r²SCAN gives tetragonal Li-W-Pd compound Li2WPd9 in P4/mmm, #123 a volume of 14.6 Å³/atom.

PET-OMAD-S (machine-learned potential) predicts that the tetragonal Hf-Pt compound Hf2Pt3 (001) surface in I4/mmm, #139 (21.8 Å slab) has a surface energy of 1.95 J/m2.

HSE06 gives a Na atom occupying a Ta lattice site (Na_Ta) in hexagonal tantalum germanide TaGe2 in P6222, #180 (16.7% Na substitution) a density of states within about 0.4 eV of the Fermi level of 0.267 states/eV per atom.

GAM gives cubic calcium indium oxide Ca3InO in Pm-3m, #221 a density of states within about 0.4 eV of the Fermi level of 0.483 states/eV per atom.

PET-OMAD-S (machine-learned potential) gives the monoclinic gold tin antimonide AuSn3Sb (001) surface in P21/c, #14 (17.8 Å slab) a surface energy of 0.34 J/m2.

PBEsol+DMFT predicts that CrFe4Rh in F-43m has a largest lasting moment of a d shell in the paramagnet of 1.389 μB and a largest instantaneous moment of a d shell of 2.625 μB.

SCAN predicts that trigonal molybdenum phosphide MoP in P3m1, #156 has a density of states within about 0.4 eV of the Fermi level of 0.389 states/eV per atom.

vdW-DF2 gives Bi substituting for Si in Ti2SiN in P63/mmc (1 in 8) (remark: doubtful: it includes the strain energy of another functional's geometry) a substitution energy of 2.32 eV.

HSE06 gives the (001) surface of PtPd2Cu in Cmcm (7.6 Å film) (remark: doubtful: it includes the strain energy of another functional's geometry) a surface energy of 1.58 J/m2.

r²SCAN gives the tetragonal ruthenium niobium oxide RuNbO4 (100) surface in P-421m, #113 (7.2 Å slab) a surface energy of 1.54 J/m2.

r²SCAN predicts that Cd substituting for Au in Zr2AuAl2 in C2/m (1 in 6) has a density of states within about 0.4 eV of the Fermi level of 0.550 states/eV per atom.

PBEsol predicts that the monoclinic palladium selenide Pd5Se4 (010) surface in P21/c, #14 (9.2 Å slab) has a density of states within about 0.2 eV of the Fermi level of 0.583 states/eV per atom.

PBEsol predicts that hexagonal manganese iron germanide MnFe6Ge6 in P6/mmm, #191 has a density of states within about 0.4 eV of the Fermi level of 0.873 states/eV per atom, a spin polarisation near the Fermi level of -49.60 %, a shear modulus (Hill average) of 81.80 GPa, a Young's modulus (Hill average) of 212.7 GPa, an elastic constant C11 of 295.4 GPa and an elastic constant C12 of 130.2 GPa.

HSE06 gives the monoclinic Cu2Ge3O8 (100) surface in C2/m, #12 (14.4 Å slab) (remark: not the ground state) a net magnetic moment of 0.15 μB/atom.

r²SCAN gives the monoclinic Sr-Pt-Sn compound Sr2Pt2Sn (100) surface in C2/c, #15 (9.8 Å slab) a work function of 2.63 eV.

PET-OMat-S+D3(BJ) (machine-learned potential) predicts that Sn substituting for Al (site 1 of 2) in GaAl3As4 in I-42m (1 in 15) has a substitution energy of 1.01 eV.

r²SCAN gives an O atom occupying a N lattice site (O_N) in tetragonal RuCaBN in P4/nmm, #129 (site fraction 1/8) a lattice constant a of 3.594 Å, a lattice constant c of 7.971 Å, a mean distance from the doped site to its nearest neighbour of 1.408 Å and a change in volume per atom of -0.353 %.

HISS gives Re substituting for V in alpha-Cu3V2O8 in P-1 (1 in 4) (remark: doubtful) a theoretical widest gap near the Fermi level of 0.849 eV. In the lab, undoped Cu3V2O8 (P-1) shows a band gap of 2.18 eV (powder, diffuse reflectance).

HSE06 predicts that a Cl atom occupying a C lattice site (Cl_C) in cubic CuBC4N4 in P-43m, #215 (site fraction 1/16) has a theoretical widest gap near the Fermi level of 2.858 eV, a theoretical gap between filled and empty levels of 2.858 eV, a net spin moment of the cell of 1 μB and a largest spin moment on one atom of 0.551 μB.

r²SCAN gives the tetragonal ScAsS (100) surface in P4/nmm, #129 (9.1 Å slab) a surface energy of 0.96 J/m2.

HSE12s predicts that the trigonal magnesium copper arsenide MgCuAs (11-20) surface in P3m1, #156 (8.2 Å slab) has a theoretical band gap of 0.52 eV.

HSE06 gives the tetragonal Ag-Cu-Al compound AgCu4Al2 (100) surface in I4/mmm, #139 (4.5 Å slab) a work function of 4.16 eV.

B3LYP gives a neutral Te-on-Se antisite (Te_Se) (site 3 of 3) in monoclinic Hf2Se3Te in P2/m, #10 (cell size N_atoms = 24) a theoretical widest gap near the Fermi level of 0.485 eV and a theoretical gap between filled and empty levels of 0.485 eV.

HSE06 gives the hexagonal Ta-Ir-Al compound Ta2IrAl3 (10-10) surface in P63/mmc, #194 (8.9 Å slab) a theoretical band gap of 0.00 eV.